PBE run on MgB2SnO6 (R-3) finished: static dielectric constant = 9
PET-OMat-S (machine-learned potential) run on AsSbSeTe2, two-dimensional crystal finished: mean in-plane Young's modulus of the sheet = 40.02 N/m
PBE run on TaSi2C3 (P3m1) finished: density of states within about 0.2 eV of the Fermi level = 0.395 states/eV per atom, Drude plasma energy (mean over directions) = 2.658 eV, Drude plasma energy (in the basal plane) = 2.547 eV, Drude plasma energy (along c) = 2.868 eV, resistivity times mean free path, ρλ (mean over directions) = 20.04 10⁻¹⁶ Ω m², resistivity times mean free path, ρλ (in the basal plane) = 24.37 10⁻¹⁶ Ω m²
PBEsol run on B1 LuS, -3% biaxial strain parallel to (110) finished: calculated band gap = 0.0 eV
PBEsol run on GeSb2Se4 (I-4m2) finished: formation energy = -0.2 eV/atom
PET-OMAD-S (machine-learned potential) run on Ti5CN4 (R-3m) finished: formation energy = -1.8 eV/atom
LDA run on silver chromium oxide Ag2CrO4 (Cmcm) finished: calculated smallest direct gap = 1.072 eV
PBE run on FeNi4 (C2/m), +1.6% uniaxial strain along [100], other dimensions held finished: magnetic moment = 1.0 μB/atom [experimental value: unstrained Fe0.2Ni0.8 (alloy, Fm-3m): saturation moment per atom = 1.06 μB (magnetization below 5 K)]